PbSe4 [No. 1] | r²SCAN+rVV10 | compression modulus: 20 GPa
LiMgTiWO6 [No. 146] | r²SCAN+rVV10 | compression modulus: 173 GPa
Pt5SiSb [No. 123] | r²SCAN | compression modulus: 211 GPa
Cs2SmReN4 [No. 31] | r²SCAN | compression modulus: 54 GPa
LiAg3Ti2Se6 [P31m] | r²SCAN+rVV10 | compression modulus: 64 GPa
ZnSnSb2 [I-42d] | r²SCAN+rVV10 | compression modulus: 50 GPa; vs measured: bulk modulus = 52.6 GPa (polycrystal, from pulse-echo speeds of sound extrapolated to zero porosity)
Ta3Nb3V2Ir8Ge8 [P-4] | r²SCAN | compression modulus: 208 GPa
Aurivillius-phase Sr2Bi4Ti5O18 [No. 41] | r²SCAN+rVV10 | compression modulus: 104 GPa
Ra4Ba2Hf5TiO18 [No. 38] | r²SCAN | compression modulus: 159 GPa
SrYbZn2O4 [No. 14] | r²SCAN | compression modulus: 107 GPa
InTa3Se2 [No. 123] | PBEsol | compression modulus: 80 GPa
Zr6BeAl3C8 [No. 6] | r²SCAN+rVV10 | compression modulus: 211 GPa
TaMo2 [P-3m1] | r²SCAN | compression modulus: 251 GPa
BaReOsB2 [No. 119] | r²SCAN | compression modulus: 100 GPa
TaFeCo4 [No. 156] | r²SCAN | compression modulus: 207 GPa
K2NiP2 [Cmcm] | r²SCAN | compression modulus: 27 GPa